Q: What does GLLB-SC give for MoCaN2 (P63/mmc)?
A: The calculated band gap is 0.30 eV.

Task: estimate the SCAN+rVV10 result for BiAlSe2 (C2/c).
Answer: calculated band gap 0.00 eV

Task: estimate the SCAN+rVV10 result for KAgZrF6 (P312).
Answer: calculated band gap 3.60 eV

Task: estimate the DFT-HSE06 result for AlAgS2 (P3m1) (+2.25% shear deformation between [0001] and [11-20]).
Answer: calculated band gap 2.85 eV
Experiment gives unstrained AlAgS2 (I-42d) a band gap of 3.13 eV (single crystal, room-temperature gap).

Task: estimate the DFT-r2SCAN result for AuBGeO4 (I-4).
Answer: calculated band gap 0.73 eV

Task: estimate the DFT (LDA) result for GeSe2 (I41/amd).
Answer: calculated band gap 0.00 eV
When GeSe2 (amorphous) is measured, the optical gap is 2.25 eV.

Task: estimate the DFT-PBEsol result for Nb2TaSb3 (Imm2) (at 6 gigapascals).
Answer: calculated band gap 0.00 eV

Q: What does PBE0+SOC give for stannite Cu2CdGeSe4 (I-42m)?
A: The calculated band gap is 1.49 eV.
When it is measured, the band gap is 1.14 eV (powder, external quantum efficiency edge).

Task: estimate the DFT-HSE06 result for PbCuSb (P213).
Answer: calculated band gap 0.00 eV

Q: What does DFT-HSE06 give for Ti6NbMoC4 (R3m)?
A: The calculated band gap is 0.00 eV.

Q: What does HSE12 give for AlCoRu (Cmcm) (+1.6% biaxial strain in (001), no Poisson relaxation)?
A: The calculated band gap is 0.00 eV.

Task: estimate the r²SCAN+SOC result for Y4PAsBi2 (P2/m).
Answer: calculated band gap 0.00 eV